HfTa2NbN4 (space group P3m1), P3m1 ordering, 20% unlike pairs / DFT (PBEsol) / lattice constant a: 2.982 Å / lattice constant c: 11.05 Å / density: 13.45 g/cm³ / mean distance to the nearest neighbour: 2.191 Å
ordered Hf0.4Zr0.6S2, freestanding sheet / DFT (r2SCAN) (remark: without LO-TO splitting) / highest zone-center phonon: 343 cm-1
In3Al3PAs5 (space group P3m1), (0001) biaxial strain, ε = +1.5% / PET-OMAD-S (machine-learned potential) / volume: 25.5 Å³/atom
ordered Sn0.5Si0.5C (space group P63mc) / PET-OMat-S (machine-learned potential) / volume: 13.4 Å³/atom
HfAlCSi (space group R3m) / PET-OMat-S (machine-learned potential) (remark: without LO-TO splitting) / highest zone-center phonon: 559 cm-1
Bi2Sb2Se3Te3, sheet / DFT (PBE) (remark: doubtful) / ionization potential: 5.69 eV
Fe4Ni (space group Fmmm), under biaxial strain of +2% in the (001) plane, other dimensions fixed / DFT (PBEsol) / mean distance to the nearest neighbour: 2.429 Å / shortest distance from Ni to its first shell of neighbours: 2.424 Å / longest distance from Ni to its first shell of neighbours: 2.461 Å
Cu2InGaTe4 (space group I-4) / DFT (PBEsol) / density: 6.052 g/cm³ / mean distance to the nearest neighbour: 2.592 Å / lattice constant a: 6.083 Å / lattice constant c: 12.19 Å / mean distance from the Te site to its 4 nearest neighbours: 2.640 Å
Ba2CoReO6 (space group I4/mmm), constrained to the Sr2CoReO6 lattice / DFT (PBE) / largest spin moment on one atom: 2.326 μB
Mg2FeNi3O8 (space group R-3m) / PBE+U / lattice constant a: 5.951 Å / lattice constant c: 14.52 Å
ordered W0.5Mo0.5Te2, freestanding sheet, in-plane εxx = εyy = +0.8% / Stillinger-Weber (force field) (remark: without LO-TO splitting) / highest zone-center phonon: 315 cm-1
ordered In0.5Al0.5N (space group P3m1), -1.5% uniaxial deformation along [0001] / PBE+D3(BJ) / volume: 12.9 Å³/atom
ordered Hf0.5Zr0.5O2 (space group R-3m) / PBE0@PBE / calculated band gap: 6.22 eV
In (space group Fm-3m) / MACE-MPA-0 (machine-learned potential) / bulk modulus: 29 GPa [experimental value: In (fct, I4/mmm): bulk modulus 41.1 GPa]
carbon dioxide (space group P213) / HSE06@PBE / calculated smallest direct gap: 6.080 eV
TiVO4 (space group I-4m2), +2% biaxial strain in the (110) plane, other dimensions held / PBEsol+U / density of states within about 0.2 eV of the Fermi level: 0.579 states/eV per atom / spin polarisation near the Fermi level: 100 % / largest spin moment on one atom: 1.134 μB
ScGaN2 (space group P3m1) / GW (G₀W₀@PBE) / calculated band gap: 3.08 eV
MnFePt6 (space group P4/mmm) / DFT (PBEsol) / magnetic moment: 1.11 μB/atom
AuCrS2 (space group P-3m1) / MACE-MPA-0 (machine-learned potential) / formation energy: -0.17 eV/atom
KBiZr2O6 (space group Pmm2) / MACE-MPA-0 (machine-learned potential) / volume: 15.1 Å³/atom
ordered W0.5Mo0.5O2 (space group Cmmm) / DFT (PBE) / formation energy: -1.88 eV/atom
ordered Hf0.25Zr0.75O2 (space group P-4m2), (001) biaxial strain, ε = +1.5% / DFT (PBE) / volume: 11.8 Å³/atom
cubic strontium titanate (space group Pm-3m), +1.5% [111] uniaxial strain, lateral dimensions fixed / DFT-LDA (remark: without LO-TO splitting) / highest zone-center phonon: 547 cm-1 [experimental value: unstrained SrTiO3 (cubic perovskite, Pm-3m): highest zone-centre phonon 546.1 cm⁻¹ (single crystal, 300 K, FTIR reflectivity)]
ordered W0.25Mo0.75Te2 (space group Imm2), +1% uniaxial deformation along [100] / DFT (PBE) (remark: doubtful: the k-points may have missed a band edge, or a crossing of bands) / calculated band gap: 0.73 eV
α-quartz germanium dioxide / PBE0 / calculated smallest direct gap: 6.106 eV [experimental value: band gap 6.6 eV (hexagonal, quartz type)]
ZrTaSi (space group Ima2) / MACE-MPA-0 (machine-learned potential) / shear modulus (Hill average): 87.53 GPa / Young's modulus (Hill average): 222.3 GPa / Poisson's ratio (Hill average): 0.270 / longitudinal speed of sound in a polycrystal: 5.446 km/s / transverse speed of sound in a polycrystal: 3.057 km/s / elastic Debye temperature: 388.3 K
spinel magnesium cobaltite / PBE+U / volume: 9.7 Å³/atom
hexagonal boron nitride, -1.2% uniaxial deformation along [11-20] / GFN1-xTB (tight binding) / calculated smallest direct gap: 3.385 eV [experimental value: BN (hexagonal (h-BN), P63/mmc): smallest direct gap 6.4 eV (film, 300 K, photocurrent spectroscopy)]
AgCrTe2 (space group R3m) / DFT (PBE) / lattice constant a: 4.110 Å / lattice constant c: 21.73 Å / density: 6.503 g/cm³ / mean distance to the nearest neighbour: 2.744 Å / shortest distance from Ag to its first shell of neighbours: 2.715 Å / longest distance from Ag to its first shell of neighbours: 3.140 Å
cadmium iodide, freestanding sheet, in-plane εxx = εyy = +1% / SevenNet-0 (machine-learned potential) / energy relative to the unstrained cell: 0.961 meV/atom / mean in-plane stress, positive in tension: 0.278 N/m
WGeSiO6 (space group P2) / SevenNet-0 (machine-learned potential) (remark: without LO-TO splitting) / highest zone-center phonon: 1033 cm-1
ordered K0.25Li0.75H2N (space group I-4) / DFT-LDA / calculated smallest direct gap: 2.176 eV